First-principles data

## monoclinic Ge5SbTe7 [Cm]
r2SCAN+rVV10 results
nearest-neighbour bond length d(Ge–Te): 2.76 Å
nearest-neighbour bond length d(Sb–Te): 2.89 Å

## monoclinic rubidium uranium iodide Rb2UI6 [P2_1/c]
r2SCAN+U results
U-projected spin moment magnitude from a calculation with spin-orbit coupling: 1.97 Bohr magnetons

## monoclinic intermetallic PdAg5Au2 [Cm]
DFT (r2SCAN) results
Pd 4d orbital occupancy per atom: 9.5
Pd 4d-band center vs. EF (occupied states): -2.11 eV
Ag 4d orbital occupancy per atom: 9.9
Ag 4d-band center vs. EF (occupied states): -4.60 eV
Au 5d orbital occupancy per atom: 9.8
Au 5d-band center vs. EF (occupied states): -4.27 eV

## orthorhombic intermetallic RhAuZn6 [Fmmm]
DFT (r2SCAN) results
perceptual lightness L*: 84
redness (a*): 0.00
colour coordinate b*: 3
chroma C*: 3

## monoclinic Rb2SnTeS2 [C2/m]
hybrid DFT (HSE06) results
computed band-gap energy: 2.47 eV

## tetragonal intermetallic Sr2ZnIn7 [P-4m2]
DFT (r2SCAN) results
modulus of the zinc nuclear quadrupole coupling e²Qq/h: 10.8 MHz
highest Zn NQR frequency: 3.24 MHz

## Y8PtSb3Te4 [R-3m]
r2SCAN+rVV10 results
remark: metallic, and in good metals electrons carry most of the heat
bulk modulus divided by modulus of rigidity: 1.69
longitudinal sound velocity: 4.21 km s⁻¹
shear-wave speed cs: 2.42 km s⁻¹
mean sound velocity vm: 2.68 km s⁻¹
Debye temperature θD: 260 K
κ_min: 0.53 W/m-K

## rhombohedral calcium lanthanum yttrium selenide Ca4LaY3Se8 [R-3m]
r2SCAN+rVV10 results
nearest-neighbour bond length d(Ca–Se): 2.87 Å
nearest-neighbour bond length d(Y–Se): 2.91 Å
nearest-neighbour bond length d(La–Se): 2.99 Å

## hexagonal uranium iron boride UFe3B2 [P6/mmm]
DFT (r2SCAN) results
U-projected spin moment magnitude from a calculation with spin-orbit coupling: 1.80 Bohr magnetons
Fe-projected spin moment magnitude from a calculation with spin-orbit coupling: 1.28 Bohr magnetons
net spin magnetisation including spin-orbit coupling: 1.37 μB per formula unit

## triclinic vanadium oxide V7O13 [P1]
r2SCAN+U results
volume: 10.1 Å³ per atom
experimental value: V7O13 (P-1): volume 9.93 Å³/atom (diffraction)

## TaNb2Rh [P42/mmc]
DFT (r2SCAN) results
modulus of the niobium nuclear quadrupole coupling e²Qq/h: 80.4 MHz
highest Nb NQR frequency: 13.3 MHz
Rh-site Vzz: -1.61 ×10²¹ V/m²
ηQ(Rh): 0.19

## Sc3HfAg2 [P4/mmm]
DFT (r2SCAN) results
heat of formation: -0.15 eV per atom